First-principles data

Calculations on ordered Sn0.5Si0.5O2 [C2] (at 2 GPa) with r²SCAN yield a volume per atom of 16.2 Å³ per atom.
Calculations on Pb2TiMnO6 [P4/mmm] (+2% biaxial strain in the (001) plane) with PBE yield a volume per atom of 12.4 Å³ per atom.
Calculations on fcc Au with WC yield a volume per atom of 17.1 Å³ per atom. As measured, Au (Fm-3m) has a volume of 16.96 Å³/atom (diffraction).
Calculations on K2BaMgP2O8 [P-3m1] (-0.5% biaxial strain in the (0001) plane) with PET-OMat-S+D3(BJ) (machine-learned potential) yield a volume per atom of 13.2 Å³ per atom.
Calculations on VNbCN [Pmm2] with PBEsol yield a volume per atom of 11.3 Å³ per atom.
With r2SCAN+rVV10, we obtain for ordered In2S1.5Se1.5 [P2/m] a volume per atom of 24.3 Å³ per atom.
Calculations on LiAgCl2 [R-3m] with PBE yield a volume per atom of 19.7 Å³ per atom.
With PBEsol, we obtain for 2H-GaSb (+1% biaxial strain in the (10-10) plane) a volume per atom of 28.9 Å³ per atom.
Calculations on Ir11Ni [P-6m2] (at 6 GPa) with optB88-vdW yield a volume per atom of 14.2 Å³ per atom.
Calculations on Mn3PtNi2Sb3 [P3m1] (-3% biaxial strain in the (0001) plane) with PBEsol yield a volume per atom of 16.9 Å³ per atom.
Calculations on Be [P63/mmc] with r2SCAN+rVV10 yield a volume per atom of 7.9 Å³ per atom. Experimentally, it has a volume of 8.11 Å³/atom (diffraction).
Calculations on Fe4CoPtNi4 [Pm] (+3% biaxial strain in the (001) plane) with EAM (force field) yield a volume per atom of 11.9 Å³ per atom.
With PBEsol, we obtain for Li2PdI6 [I4/mmm] a volume per atom of 33.5 Å³ per atom.
Calculations on InGa2AlO6 [Cm] with MACE-MPA-0 (machine-learned potential) yield a volume per atom of 11.6 Å³ per atom.
With PBE, we obtain for ZnSiSb2 [R3m] a volume per atom of 28.4 Å³ per atom.
Calculations on cotunnite HfO2 [Pnma] (-0.75% biaxial strain in the (100) plane) with r²SCAN yield a volume per atom of 9.7 Å³ per atom. In experiments on unstrained HfO2 (P21/c), the volume is 11.53 Å³/atom (diffraction).
Calculations on ordered Ge0.75Si0.25 [R-3m] with PBE yield a volume per atom of 22.8 Å³ per atom.
With r²SCAN, we obtain for BeZn3S4 [P3m1] (+1% biaxial strain in the (11-20) plane) a volume per atom of 18.5 Å³ per atom.
Calculations on rutile-type FeF2 (+1% uniaxial strain along [001]) with r²SCAN yield a volume per atom of 12.0 Å³ per atom. In experiments on unstrained FeF2 (P42/mnm), the volume is 12.16 Å³/atom (diffraction).
With r2SCAN+rVV10, we obtain for beta-H2CoO2 (-1.6% biaxial strain in the (0001) plane) a volume per atom of 7.5 Å³ per atom.
With BLYP, we obtain for Mg2Zn4S3Se3 [P3m1] a volume per atom of 24.3 Å³ per atom.
With SevenNet-0 (machine-learned potential), we obtain for cubic PbTiO3 [Pm-3m] a volume per atom of 12.5 Å³ per atom. When PbTiO3 (P4mm) is measured, the volume is 12.66 Å³/atom (90 K, diffraction).
With PBE+D4, we obtain for sinoite (Si2N2O) (+2.4% biaxial strain in the (010) plane) a volume per atom of 12.3 Å³ per atom. As measured, unstrained Si2N2O (Cmc21) has a volume of 11.81 Å³/atom (diffraction).
With MACE-MPA-0 (machine-learned potential), we obtain for Cu2GaAl2 [P3m1] (at 8 GPa) a volume per atom of 14.0 Å³ per atom.